Calculated properties

r2SCAN run on Ga2TeSe in R-3m, +4.5% shear strain between [11-20] and [1-100] (remark: doubtful: the differences between the cells may be largely numerical noise or rounding) finished: direction-averaged Drude plasma frequency = 7.186 eV, orientationally averaged ρλ figure of merit = 10.40 10⁻¹⁶ Ω m²
LDA run on GaZrSc2C in P4/mmm, no. 123 finished: DOS within ~0.2 eV of E_F = 0.387 states/eV per atom
MACE-MPA-0 (machine-learned potential) run on InSc2Zn in Pmmm, no. 47 finished: lowest zone-center optical phonon frequency (negative if imaginary) = 101.4 cm^-1
LDA run on CrRbF6 in R-3, no. 148 (remark: without LO-TO splitting) finished: top zone-centre optical mode = 683 cm^-1
PBEsol run on PbLi2GeSe3S in Cm, no. 8 finished: polycrystalline P-wave velocity = 3.325 km s⁻¹, shear sound speed (polycrystalline) = 1.846 km s⁻¹, Debye temperature (elastic) = 216.7 K
Stillinger-Weber (force field) run on Cd5SeTe4 in R3m, no. 160, -1% isotropic strain within the (0001) plane finished: lowest zone-center optical phonon frequency (negative if imaginary) = 30.99 cm^-1
r2SCAN run on YHf2N3 in P-3m1, -1% uniaxial strain along [0001] finished: V/N = 12 Å³/atom
SCAN+rVV10 run on Mg2CaS3 in Immm, no. 71 finished: ΔH_f = -2.0 eV atom⁻¹
r2SCAN run on SrLiP in P-6m2, no. 187 finished: mean electronic dielectric constant ε_∞ = 7.069, n_∞ (orientational average) = 2.659
HSE06 run on CZTS (Cu2ZnSnS4) in I-4, no. 82, (001) biaxial strain, ε_∥ = +3.6%, ε_⊥ = 0 finished: computed bandgap energy = 1.3 eV
LDA run on TiZnIr2 in P4/mmm (remark: doubtful: the cell and its end members may not have kept one structure) finished: enthalpy of mixing ΔH_mix from the Pm-3m end members TiIr3 and TiZn3 = -86.35 meV/atom
HSE06 run on V2Se3 in R-3c (remark: not the ground state; doubtful) finished: computed bandgap energy = 0.0 eV
r2SCAN run on Pb2MgS3 in Immm, no. 71 (remark: without LO-TO splitting) finished: top zone-centre optical mode = 247 cm^-1
sX-LDA run on LiHgBr3 in C2/m, +1% biaxial strain in the (001) plane, other dimensions held finished: computed direct gap E_g,dir = 2.731 eV
PBEsol run on potassium sodium niobate (KNaNb2O6) in R3m, no. 160 finished: elastic modulus C44 = 16.29 GPa, highest Gamma-point phonon wavenumber of the calculated cell = 908.8 cm^-1, Hill-averaged Poisson ratio = 0.406, polycrystalline P-wave velocity = 6.330 km s⁻¹, shear sound speed (polycrystalline) = 2.524 km s⁻¹, Debye temperature (elastic) = 365.7 K; vs expt.: KNaNb2O6 (alloy, Amm2): Debye temperature 513.1 K (from elastic constants, ultrasonic interferometry at 2.7-10.8 GPa)
Stillinger-Weber (force field) run on Hg4STe2Se in Cm, no. 8 finished: incompressibility = 49 GPa
PET-OMat-S (machine-learned potential) run on Cd2Ca3As4 in C2/m, no. 12 finished: incompressibility = 43 GPa
OFR2 run on phosphorus (P) in P2/m, no. 10, +1% uniaxial deformation along [010], cell otherwise fixed (remark: doubtful: the gap is so narrow that the bands may be crossed or inverted) finished: computed direct gap E_g,dir = 0.345 eV; vs expt.: unstrained P (black phosphorus, Cmce): band gap 0.3 eV (bulk)
revTPSS run on LiGePSe in R3m, no. 160 (remark: doubtful: the gap is so narrow that the bands may be inverted) finished: hole effective mass (harmonic mean over directions) = 0.319 m_0
HSE06 run on Cd4MgO5 in I-4, no. 82, under uniaxial strain of -0.75% in the [001] direction finished: V/N = 15 Å³/atom
PET-OMat-S (machine-learned potential) run on Ru3CoY2P4 in C222, no. 21, -1% isotropic strain within the (001) plane finished: strain energy per atom = 2.870 meV/atom, mean in-plane stress (negative in compression) = -3.175 GPa
PBEsol run on VRh in P4/mmm finished: D_calc = 9.685 g/cm³, average nearest-neighbor distance ⟨d_NN⟩ = 2.630 angstrom, lattice parameter a = 2.700 angstrom, unit-cell edge length c = 3.617 angstrom, ⟨d⟩ from the Rh site to its 12 NNs = 2.654 angstrom; vs expt.: a = 2.749, c = 3.595 Å (diffraction)
EV93 run on Sr4As2ClBr in P2/m, no. 10, +2% isotropic strain within the (100) plane finished: mean electronic dielectric constant ε_∞ = 5.089, n_∞ (orientational average) = 2.256
r2SCAN run on AgSrO2 in P4/mmm, no. 123 finished: ρ_ab (phonon-limited, 300 K) = 9.873 μΩ cm, 300 K lattice-scattering resistivity along c = 465.5 μΩ cm, λ = 0.244, conduction-electron mean free path at room temperature = 15.33 nm